Calculated properties

* BaCuBi (space group P-6m2), (11-20) surface, 6.9 Å film: HSE06 calculated direct band gap 0.386 eV
* rhombohedral KLaS₂ (space group R3̄m), (112̄0) facet, t_film = 12.7 Å: PBEsol+D3(BJ) calculated direct band gap 2.329 eV
* monoclinic PtSSe (space group Pm): r2SCAN+D3(BJ) calculated direct band gap 0.715 eV
* orthorhombic CsCaBr₃ (space group Cmcm), (110) facet, t_film = 12.4 Å: HISS calculated direct band gap 5.792 eV
* orthorhombic Cd₃Se₂Te (space group Imm2), (010) facet, t_film = 13.2 Å: HISS calculated direct band gap 2.076 eV
* GaAl4AsSb4 (space group Imm2), (100) surface, 8.6 Å film: vdW-DF3-opt1 calculated direct band gap 0.880 eV
* monoclinic KCNSe (space group P2₁/c), (010) facet, t_film = 3.7 Å: HSE12 calculated direct band gap 4.760 eV
* monoclinic MgAu₂F₈ (space group C2/m): HSE06+D3 calculated direct band gap 3.859 eV
* orthorhombic Rb₃AuSn₄ (space group Pmmn): HSE06 calculated direct band gap 1.254 eV
* orthorhombic P₄N₆O (space group Pnnm), (010) facet, t_film = 6.9 Å: HISS calculated direct band gap 4.697 eV
* triclinic KHSe₃ (space group P1̄), (100) facet, t_film = 12.6 Å: HSE06 calculated direct band gap 1.918 eV
* MgCu2GeSe4 (space group I-42m), (100) surface, 5.7 Å film: PBEsol+D3 calculated direct band gap 2.048 eV
* monoclinic ZnBi₂F₈ (space group C2/m), (010) facet, t_film = 11.0 Å: HISS (remark: doubtful: the cell may not be fully relaxed) calculated direct band gap 6.381 eV
* rhombohedral Li₂SeI₆ (space group R3̄), atomically thin sheet, 3-layer slab: HSE06+D3 calculated direct band gap 2.552 eV
* Cs3AuGe4 (space group Pmmn), (100) surface, 17.8 Å film: r2SCAN+D3(BJ) calculated direct band gap 0.727 eV
* triclinic In₂SiS₂Se (space group P1̄), atomically thin sheet, 2-layer slab: HSE06 calculated direct band gap 2.153 eV
* monoclinic ordered SnS₀.₅Se₁.₅ (space group Cm), atomically thin sheet, 2-layer slab: GW (G0W0 from PBE) calculated direct band gap 1.861 eV
* rhombohedral Ga₃Al₂P₃Sb₂ (space group R3m), (112̄0) facet, t_film = 8.1 Å: r2SCAN+SOC calculated direct band gap 1.475 eV
* monoclinic InAl₄As₃Sb₂ (space group Cm), (010) facet, t_film = 4.2 Å: HSE12 calculated direct band gap 2.609 eV
* SrSeO4 (space group Cmcm): HSEsol calculated direct band gap 6.324 eV
* orthorhombic CaO₃ (space group Aea2): HSE06 calculated direct band gap 4.774 eV
* trigonal MgBe₂N₂ (space group P3̄m1), (101̄1) facet, t_film = 13.6 Å: r2SCAN calculated direct band gap 3.167 eV
* rhombohedral CsScS₂ (space group R3m), (112̄0) facet, t_film = 9.6 Å: HISS calculated direct band gap 3.353 eV
* monoclinic AgCd₂GaSe₄ (space group Cm), (010) facet, t_film = 4.2 Å: HSE06 calculated direct band gap 2.699 eV [measured: bulk AgCd2GaSe4 (Pmn21): band gap = 1.7 eV (293 K, optical absorption edge)]
* rhombohedral BeZn₄S₃Te₂ (space group R3m), (112̄0) facet, t_film = 7.9 Å: HSE06 calculated direct band gap 2.825 eV
* trigonal FeC₆Sn₂N₆ (space group P3̄): HSE06+D3 calculated direct band gap 4.980 eV, orientationally averaged effective hole mass (harmonic average) 3.284 m0
* rhombohedral CdHg₂Zn₂Se₅ (space group R3m), (112̄0) facet, t_film = 6.3 Å: HSE06 calculated direct band gap 2.027 eV
* orthorhombic ordered In₀.₅Al₀.₅N (space group Pna2₁), (010) facet, t_film = 10.0 Å: HSE06 calculated direct band gap 2.456 eV [measured: In0.5Al0.5N (alloy, wurtzite, P63mc): optical gap = 2.56 eV (film, sputtered on sapphire, degenerate n-type 10^20-10^21 cm-3, Burstein-Moss shifted)]
* In3Ga3SeTe5 (space group Cm), sheet, 2 layers: r2SCAN+D3(BJ) calculated direct band gap 1.499 eV
* monoclinic MgWO₄, (001) facet, t_film = 4.9 Å: LAK calculated direct band gap 5.090 eV [measured: bulk MgWO4 (wolframite, P2/c): band gap = 4.06 eV (direct, optical absorption)]
* monoclinic CdHg₂Zn₂Te₅ (space group C2), (100) facet, t_film = 20.0 Å: HSE06 calculated direct band gap 1.548 eV
* monoclinic ordered GeS₀.₅Te₀.₅ (space group P2₁/m), (010) facet, t_film = 10.0 Å: HSE06 calculated direct band gap 1.327 eV